When cubic perovskite LaO3Ti is calculated with optB88-vdW, the volume is 12.3 Å³/atom. In experiments on LaO3Ti (Pm-3m), the volume is 12.05 Å³/atom (diffraction).
We ran GGA-PBE on hexagonal InP [#194] and found that its volume is 21.6 Å³/atom. Experiment gives InP (F-43m) a volume of 25.27 Å³/atom (diffraction).
When AlSb [F-43m] is calculated with GGA-PBE, the volume is 30.2 Å³/atom. As measured, it has a volume of 28.86 Å³/atom (diffraction).
We ran r²SCAN on monoclinic ordered Mg0.25Cd0.125Zn0.625O [#8] (under biaxial strain of +1% in the (001) plane) and found that its volume is 12.5 Å³/atom.
When InF3 [R-3c] is calculated with GGA-PBE, the volume is 16.2 Å³/atom. In experiments on it, the volume is 15.19 Å³/atom (diffraction).
We ran optB88-vdW on rhombohedral CSeSnSr [#160] (at a pressure of 2 GPa) and found that its volume is 28.2 Å³/atom.
When tetragonal Ag2S [#96] is calculated with LDA, the volume is 18.8 Å³/atom. Measurements on Ag2S (P21/c) find a volume of 18.90 Å³/atom (diffraction).
When monoclinic Al5CoCu [#8] (under biaxial strain of +1% in the (010) plane) is calculated with PET-OMat-S (machine-learned potential), the volume is 14.5 Å³/atom.